Computed values

Crystal & Space group & lab value & Theory & Result \\
\hline
Ac$_{2}$RaTe$_{3}$S$_{3}$ & C2/m & - & r2SCAN+rVV10 & least plasma energy over polarisations 0.12 eV; share of sunlight that a flat surface absorbs 42 %; plasmonic quality −ε1/ε2 at 1064 nm 6.57; reflectance at 1064 nm 71 %; transmittance of daylight through a film 10 nm thick 89 %; contrast of the reflectance between polarisations at 1064 nm 74 points \\
cubic perovskite ZrBaO$_{3}$ & - & formation enthalpy = -1780 kJ/mol (298 K, Barin's thermochemical tables) & r2SCAN & formation energy -3.60 eV per atom \\
Hg$_{2}$Mn$_{4}$Sr$_{3}$P$_{6}$ & C2/m & - & r2SCAN+rVV10 & electron effective mass 1.21 electron masses \\
LuNa$_{3}$H$_{2}$Si$_{2}$O$_{8}$ & P$\bar{1}$ & - & a learned potential, quasi-harmonic to first order, on a structure that the potential relaxed and DFT didn't & mean linear thermal expansion at 300 K by a learned potential 11.4 10⁻⁶/K; mean linear thermal expansion from 300 to 1000 K by a learned potential 13.2 10⁻⁶/K; mean Grüneisen parameter at 300 K by a learned potential 1.06; thermal pressure coefficient at 300 K by a learned potential 2.55 MPa/K \\